Computed values

Crystal; Space group; System; Method; Remark; Result; experimental value
Hf5Fe4Ga; P4/mmm; -; MACE-MPA-0 (machine-learned potential); -; ΔHf -0.3 eV/atom; -
C₇H₄I₂Se; P2₁/m; on the lattice of C7H4Br2Se; DD-RSH-CAM; -; calculated band gap Eg 1.8 eV; -
PbGe₃C₂; P3m1; -; MS0; -; cell volume per atom 18 A^3/atom; -
Sc2GeO5; C2/c; +2% uniaxial strain along [010]; WC; -; calculated smallest valence-to-conduction band gap at the same k-point 4.191 eV; -
BeZn3TeS3; R3m; -; HSE06; -; calculated band gap Eg 2.5 eV; -
CdI2-type HfSe₂; -; +4.5% uniaxial strain along [1-100], other dimensions held; B1WC; -; calculated smallest valence-to-conduction band gap at the same k-point 2.043 eV; unstrained HfSe2 (1T, P-3m1): smallest direct gap = 2.02 eV (reflectivity)
AgCu2VSe4; P-42m; -; MACE-MPA-0 (machine-learned potential); without LO-TO splitting; highest optical phonon frequency at Γ 303 cm-1; -
Na₂TeF₆; P3̄1m; P-31m order with 33% unlike pairs; MS2; doubtful; hole effective mass (harmonic mean over directions) 3.172 mₑ; -
C6H16ClN; P31c; -; CAM-B3LYP; -; calculated smallest valence-to-conduction band gap at the same k-point 10.39 eV; -
CuFeBr₂I₂; P1; +1% biaxial strain in the (001) plane; PBEsol; -; conduction-band effective mass 3.99 mₑ; -
CaTi₂In₄; I4/mmm; -; rev-vdW-DF2; -; cell volume per atom 22 A^3/atom; -
LuCrB₄; Cmmm; -; PBEsol; -; cell volume per atom 9 A^3/atom; -